Within SCAN, PbFCl (space group P63/mmc) is found to have a hole mass (harmonic mean over directions) of 0.870 m_e.

YLu2F9 (space group P-3m1) (uniaxial strain ε = +3% along [11-20]) was studied in SevenNet-l3i5 (machine-learned potential), where its volume equals 14.5 Å³/atom.

ordered MnS0.5Se0.5 (space group P-6m2) (uniaxial strain ε = -2% along [1-100]) was studied in SevenNet-l3i5 (machine-learned potential) (remark: doubtful: it relaxed to a cell whose proportions differ from the given one's by over 8%), where its volume equals 17.9 Å³/atom.

Within r2SCAN+rVV10, Sb2GaP2As (space group Cm) is found to have a computed band gap of 0.38 eV.

Within SevenNet-l3i5 (machine-learned potential), Mg4Cd3O7 (space group R-3m) is found to have an elastic constant C44 of 59.33 GPa, a Poisson's ratio (Hill average) of 0.307, a longitudinal speed of sound in a polycrystal of 6.382 km/s, a transverse speed of sound in a polycrystal of 3.368 km/s and an elastic Debye temperature of 499.4 K.

In experiments on TeO3 (R-3c) at ambient pressure, a = 4.901, c = 13.03 Å (powder X-ray diffraction) and the density is 5.1 g/cm³. Within DFT-PBE, TeO3 (space group R-3c) (at 5 GPa) is found to have a lattice constant a of 4.928 Å, a lattice constant c of 13.19 Å, a density of 6.309 g/cm³, a mean distance to the nearest neighbour of 1.939 Å, a shortest distance from Te to its first shell of neighbours of 1.939 Å and a longest distance from Te to its first shell of neighbours of 1.939 Å.

CdSnF6 (space group R-3) (biaxial ε∥ = +4.5%, (0001) plane) was studied in DFT-PBE, where its static dielectric constant equals 5.6.

NbMoSi4 (space group Cmme) was studied in DFT-PBE, where its volume equals 14.2 Å³/atom.

Experiment gives Na2CO3 (P63/mmc) a = 5.22, c = 6.75 Å (α, Na2SO4(I) type, high-temperature hexagonal phase). Experiment gives Na2CO3 (C2/m) a density of 2.53 g/cm³ (printed as specific gravity). Na2CO3 (sodium carbonate) (space group P63/mmc) was studied in DFT-r2SCAN, where its lattice constant a equals 5.218 Å, its lattice constant c equals 6.096 Å, its density equals 2.449 g/cm³ and its mean distance to the nearest neighbour equals 1.680 Å.

A sheet of GeSb2Se2Te2 (uniaxial strain εyy = +2%, y in-plane and ⊥ shortest lattice vector) was studied in DFT-r2SCAN (remark: doubtful), where its ionization energy equals 4.55 eV.

Experiment gives GaAl2N3 (alloy, P63mc) a band gap of 4.87 eV (film, optical transmittance and reflectance). Within DFT-PBEsol, GaAl2N3 (space group Cm) (biaxial ε∥ = +3.6%, (001) plane) is found to have a computed smallest direct gap of 2.673 eV.

full-Heusler MnPd2Sb (+1.6% strain along the [001] axis, no transverse cell relaxation) was studied in DFT-PBEsol, where its mean distance to the nearest neighbour equals 2.772 Å, its shortest distance from Mn to its first shell of neighbours equals 2.772 Å and its longest distance from Mn to its first shell of neighbours equals 2.772 Å.

Within DFT-PBEsol, AgLaNCl (space group R3m) (+2% biaxial strain in the (0001) plane) is found to have an energy relative to the unstrained cell of 6.348 meV/atom and a mean in-plane stress, positive in tension of 2.636 GPa.

Within HSEsol, Pb4SSe2Te (space group Pmm2) (biaxial ε∥ = -4.5%, (001) plane) is found to have a computed smallest direct gap of 1.143 eV.

A sheet of ScGeBiSe4 was studied in GLLB-SC, where its mean electron effective mass equals 0.28 m_e.

Within DFT-PBE, Co2NiSi6 (space group Fmmm) is found to have a lattice constant a of 5.367 Å, a lattice constant b of 5.369 Å, a lattice constant c of 16.15 Å, a density of 4.924 g/cm³ and a mean distance to the nearest neighbour of 2.314 Å.

Within DFT-PBEsol, CSi5 (space group P3m1) is found to have a volume of 16.6 Å³/atom.

KGe3P3 (space group Pmc21) was studied in DFT (LDA), where its lattice constant a equals 3.613 Å, its lattice constant b equals 8.916 Å, its lattice constant c equals 10.39 Å, its density equals 3.470 g/cm³, its mean distance to the nearest neighbour equals 2.453 Å and its shortest distance from Ge to its first shell of neighbours equals 2.307 Å.

CoGe (cobalt monogermanide) (space group F-43m) was studied in LAK, where its density of states within about 0.2 eV of the Fermi level equals 0.624 states/eV per atom, its mean Fermi velocity equals 4.898 10⁵ m/s and its energy relative to the P213 structure equals 643.6 meV/atom.

Cd2ZnTe3 (space group I-4m2) was studied in DFT-PBEsol, where its volume equals 32.0 Å³/atom.

KCaBr2I (space group Pmma) was studied in DFT-PBE, where its volume equals 40.7 Å³/atom.

Experiment gives unstrained InSe (hexagonal layered) a smallest direct gap of 1.4 eV. InSe (indium monoselenide) (space group I4/mcm) (-3% strain along the [001] axis, no transverse cell relaxation) was studied in DFT-r2SCAN (remark: doubtful: the gap is so narrow that the bands may be crossed or inverted), where its computed smallest direct gap equals 0.071 eV.

MgSiN2 (magnesium silicon nitride) (space group P3m1) (biaxial ε∥ = +0.5%, (0001) plane) was studied in RPBE, where its lowest optical phonon at the zone centre (negative if imaginary) equals 210.3 cm⁻¹, its mean electronic relative permittivity equals 4.814 and its long-wavelength refractive index (mean over directions) equals 2.194.

Cu2TaNbO6 (space group R3) was studied in RPBE, where its formation energy equals -1.87 eV/atom.

Within PET-OMat-S (machine-learned potential), K2TaBiO6 (space group P4/mmm) is found to have a bulk modulus of 116 GPa.

Hf3Pt2Si3 (space group Cmcm) was studied in SevenNet-0 (machine-learned potential), where its formation energy equals -1.00 eV/atom.

Within DFT-PBEsol, CuGaSi (space group P4/nmm) (-4.5% biaxial strain in the (001) plane) is found to have a density of states within about 0.2 eV of the Fermi level of 0.300 states/eV per atom.

Within RPBE, CoCu2 (space group Fm-3m) is found to have a formation energy of 0.76 eV/atom.

Cd2SnMgO4 (space group Pmm2) (biaxial ε∥ = -1.6%, (001) plane) was studied in PET-MAD-S 1.6 (machine-learned potential), where its volume equals 15.5 Å³/atom.

ordered Zr0.25Ti0.75O2 (space group P-4m2) (biaxial ε∥ = -2.4%, (110) plane) was studied in DFT-HSE06, where its computed band gap equals 3.48 eV.

Within DFT-PBE, WPdGe2 (space group P21) is found to have a volume of 15.8 Å³/atom.

Within DFT-PBE, AlInN2 (space group P3m1) (remark: doubtful) is found to have a mean electronic relative permittivity of 6.433 and a long-wavelength refractive index (mean over directions) of 2.536.